DFT results

* Si$_2$GeO$_6$ in C222: HSE06 computed bandgap 6.56 eV
* hexagonal gallium mononitride: GW (G0W0@PBE) computed bandgap 2.84 eV; vs measured: band gap 3.4 eV (wurtzite, optical)
* ordered RbTa$_{0.5}$Nb$_{0.5}$O$_3$ in P4/mmm, at the lattice parameters of K$_2$TaNbO$_6$: optB88-vdW computed bandgap 1.46 eV
* KCoNiIn$_9$ in P-6m2, +1.2% equibiaxial strain in (10-10): TPSS computed bandgap 0.00 eV
* NbW2Mo in Imm2, +1.8% shear strain between [001] and [100]: PBE computed bandgap 0.00 eV
* In$_2$PBr, 2D sheet: PBE (remark: doubtful: the k-points may have missed a band edge, or a crossing of bands) computed bandgap 0.23 eV
* MnFe2Pt in Pmm2: revTPSS computed bandgap 0.00 eV
* SrAl$_2$PbO$_6$ in P4/mmm: r2SCAN+rVV10 computed bandgap 0.00 eV
* TaNbO$_5$ in Pm, +1% equibiaxial strain in (001): HSE06@PBE computed bandgap 3.47 eV
* TaMoGe₂Si₂ in No. 8: rSCAN computed bandgap 0.00 eV
* Mo2SSe3 in P3m1, +1.5% shear strain between [1-100] and [11-20]: revPBE computed bandgap 0.68 eV
* MgSiSb2 in I-42d: LDA computed bandgap 1.03 eV
* ordered Sc$_{0.25}$In$_{0.25}$Al$_{0.25}$Ga$_{0.25}$N in Imma, (010) plane strained biaxially by +1.6%, remaining dimensions unchanged: PBEsol computed bandgap 1.69 eV
* 4H-carborundum, under uniaxial strain of +2.4% in the [1-100] direction, other dimensions fixed: GW (G0W0@PBE) computed bandgap 2.94 eV; vs measured: unstrained SiC (4H, P63mc): band gap 3.26 eV (below 5 K)
* strontium aluminum tantalate in P4/mmm, pressurized to 6 GPa: HSE06@PBE computed bandgap 2.90 eV
* hafnium(IV) oxide in P4$_2$/nmc, under uniaxial strain of +2% in the [001] direction, other dimensions fixed: GW (G0W0@PBE) computed bandgap 6.11 eV; vs measured: unstrained HfO2 (monoclinic, P21/c): band gap 5.8 eV
* HfSnO$_4$ in P-4m2, pressurized to 3 GPa: GW (G0W0@LDA) computed bandgap 3.24 eV
* Mo$_4$FeS$_8$ in F-43m: WC computed bandgap 0.00 eV
* CoAsO3 in R3c, +1% biaxial strain in the (0001) plane: RPBE (remark: doubtful: the gap is so narrow that the bands may be crossed or inverted) computed bandgap 0.12 eV
* SnSi$_5$C$_6$ in R3, +1.6% equibiaxial strain in (0001): revTPSS computed bandgap 2.36 eV
* Ca2VN3 in C2/c, at 2 GPa: PBEsol computed bandgap 1.72 eV
* barium magnesium niobium oxide in P-3m1: PBE0@PBE computed bandgap 5.39 eV
* ordered Sc$_{0.8}$Al$_{0.2}$N in Immm, +3% equibiaxial strain in (001): WC (remark: doubtful: the gap is so narrow that the bands may be crossed or inverted) computed bandgap 0.12 eV
* cubic perovskite strontium tin oxide: GW (G0W0@LDA) computed bandgap 2.59 eV; vs measured: SrSnO3 (Pnma): band gap 4.0 eV (approximate value)
* ordered Ga$_{0.5}$Al$_{0.5}$Sb in Cm, shear strain of +2.25% between the [100] and [010] directions: HSE06@PBE computed bandgap 1.00 eV
* elpasolite Rb$_2$NaYF$_6$: GW (G0W0@PBE) computed bandgap 9.96 eV
* ordered GeS$_{0.25}$Se$_{0.75}$ in Pmm2: GW (G0W0@PBE) computed bandgap 0.68 eV; vs measured: GeS0.25Se0.75 (alloy, Pnma): band gap 1.27 eV (nanostructure, diffuse reflectance)
* ordered In$_{0.5}$Ga$_{0.25}$Al$_{0.25}$N in Cm: GW (G0W0@PBE) computed bandgap 1.43 eV
* rock-salt indium mononitride: r2SCAN+rVV10 computed bandgap 0.51 eV; vs measured: InN (phase not stated): band gap 0.7 eV (298 K, low doping, approximate)
* ZrNbN2 in P-6m2: optB88-vdW computed bandgap 0.00 eV
* θ-Al2O3 in C2/m, -3% biaxial strain in the (001) plane: HSE06@PBE computed bandgap 6.78 eV; vs measured: unstrained Al2O3 (θ, C2/m): band gap 7.4 eV
* ThCr2Si2-type BaRu$_2$As$_2$ in I4/mmm, (001) plane strained biaxially by -2.25%, remaining dimensions unchanged: PBEsol computed bandgap 0.00 eV; vs measured: unstrained BaRu2As2 (I4/mmm): band gap 0 eV (metallic, no gap)